Calculated properties

- HfPtS2Se2 (P3m1): PBE+D3(BJ) mean atomic volume 22.0 Å³ per atom
- Ho3Co8Sn4 (P63mc): PBE lattice constant a 8.881 Å, length of lattice vector c 7.422 Å
- Pb2Cd2SnS5 (R3m): PBEsol heat of formation -0.52 eV per atom
- cubic W2CoNi (Fm-3m), 6 GPa: LDA mean density of states in a window of roughly ±0.2 eV centred on EF 1.455 states/eV per atom
- rhombohedral YAgOTe (R3m): SevenNet-0 (machine-learned potential) lowest ω_opt(Γ) (< 0 if imaginary) 76.97 cm^-1
- orthorhombic Ag2PbGeTe4 (Ama2), under biaxial strain of -0.8% in the (001) plane: AM05 (remark: doubtful) directional harmonic mean hole mass ⟨1/mh*⟩⁻¹ 0.176 m0
- SrCaPb2O6 (P4/mmm): MACE-MPA-0 (machine-learned potential) heat of formation -1.69 eV per atom
- rhombohedral EuZnSe2 (R-3m): LDA (VWN) magnetic moment 1.74 μB/atom
- Mg2Zn3O5 (Cm), -1.2% biaxial strain in the (001) plane: rigid-ion Morse (force field) energy relative to the unstrained structure 1.236 meV/atom, mean in-plane stress σ∥ (positive = tensile) -1.413 GPa
- tetragonal Nb5Te4 (I4/m): PBEsol mean atomic volume 21.4 Å³ per atom; vs experiment: volume = 21.63 Å³/atom (diffraction)
- SrSnO3 (Imma), -4.5% biaxial strain in the (001) plane: PET-OMat-S (machine-learned potential) (remark: without LO-TO splitting) highest optical phonon frequency at Γ 763 cm^-1
- trigonal ordered In0.5Ga0.5N (P3m1), uniaxially strained by -1.5% along [1-100]: PBEsol (remark: without LO-TO splitting) highest optical phonon frequency at Γ 650 cm^-1
- rock-salt ZrN (Fm-3m): LAK mean atomic volume 12.4 Å³ per atom; vs experiment: volume = 11.99 Å³/atom (diffraction)
- rhombohedral ordered GaTe0.5Se0.5 (R3m): optB88-vdW (remark: without LO-TO splitting) highest optical phonon frequency at Γ 285 cm^-1
- CdHgTe2 (P3m1): HSE06 computed band-gap energy 0.47 eV
- cubic Li3Pb (Fm-3m): PBE heat of formation -0.32 eV per atom
- tetragonal ordered Sn0.5Ge0.5O (P4/nmm): rev-vdW-DF2 directional harmonic mean hole mass ⟨1/mh*⟩⁻¹ 2.722 m0
- cubic tin monoxide (F-43m): WC (remark: doubtful: it includes the strain energy of another functional's geometry) relative total energy (P4/nmm phase taken as zero) 500.6 meV/atom
- tetragonal CaMgNH (I4_1md): GLLB-SC (remark: doubtful) directional harmonic mean hole mass ⟨1/mh*⟩⁻¹ 1.225 m0
- trigonal TiPtSe4 (P-3m1): rev-vdW-DF2 lattice constant a 3.659 Å, length of lattice vector c 11.13 Å, calculated density 7.194 g/cm³, mean nearest-neighbour distance 2.549 Å
- ferroelectric lithium niobate (R3c), initial space group R3c: SevenNet-l3i5 (machine-learned potential) heat of formation -2.48 eV per atom; vs experiment: formation enthalpy = -1365.2 kJ/mol (hexagonal, 298 K)
- Cd2Zn3S3Te2 (R3m), -0.5% biaxial strain in the (11-20) plane: Stillinger-Weber (force field) energy relative to the unstrained structure 0.504 meV/atom, mean in-plane stress σ∥ (positive = tensile) -0.657 GPa
- orthorhombic TaNbO5 (Pmn2_1), under biaxial strain of -1.5% in the (010) plane: PET-MAD-S 1.6+D3(BJ) (machine-learned potential) energy relative to the unstrained structure 7.801 meV/atom, mean in-plane stress σ∥ (positive = tensile) -6.093 GPa
- Sn3MoSe4Te4 (P3m1): PBE mean density of states in a window of roughly ±0.4 eV centred on EF 0.484 states/eV per atom